{"compound": "Ga₄Pb", "space_group": "P4/nbm, #125", "method": "DFT (PBEsol)", "remark": "doubtful", "lattice constant a [Å]": 5.347, "cell length c [Å]": 7.467}
{"compound": "alpha-BeCl2", "space_group": "Ibam", "system": "+1.2% biaxial strain in the (001) plane", "method": "r2SCAN+D3(BJ)", "lattice constant a [Å]": 5.240, "unit cell dimension b [Å]": 9.853, "cell length c [Å]": 5.196, "ρ [g/cc]": 1.978, "nearest-neighbor distance averaged over all atoms [Å]": 2.026, "d_min(Cl–first shell) [Å]": 2.026, "experimental value": "BeCl2 (Ibam): a = 5.285, b = 9.807, c = 5.227 Å (diffraction, on the paper's own axes); unstrained BeCl2 (α' (metastable, orthorhombic body-centred, SiS2 type), Ibam): density = 1.89 g/cm³ (X-ray)"}